DFT results

Experimentally, InSc3 (P63/mmc) has an ordered moment of 0.051 μB (for Sc, magnetisation). With revPBE, we obtain for D019 InSc3 a spin moment of Sc of 0.37 μB.

Calculations on ScNi2 (Fd-3m) with rVV10 yield a spin moment of Sc of 0.00 μB and a spin moment of Ni of 0.00 μB.

Calculations on α-Sc with rVV10 yield a spin moment of Sc of 0.00 μB.

Calculations on C14 Fe2Sc with revPBE+D3 yield a spin moment of Sc of 0.35 μB and a spin moment of Fe of 1.61 μB.